First-principles data

fluorite cerium(IV) oxide, temperature: 300; DFT (r2SCAN); lattice thermal conductivity along the c axis at 300 K (BTE, r2SCAN): 13.95 W/m-K [experimental value: thermal conductivity 10.8 W/(m K) (300 K)]
SnGe2O6 (space group #136), temperature: 300; DFT (r2SCAN); lattice thermal conductivity along the c axis at 300 K (BTE, r2SCAN): 27.91 W/m-K
cadmium(II) telluride, temperature: 300; r²SCAN+rVV10; lattice thermal conductivity along the c axis at 300 K (BTE, r2SCAN): 5.60 W/m-K [experimental value: thermal conductivity 7.5 W/(m K) (300 K)]
KAlSn5 (space group #1), temperature: 300; r²SCAN+rVV10; lattice thermal conductivity along the c axis at 300 K (BTE, r2SCAN): 0.80 W/m-K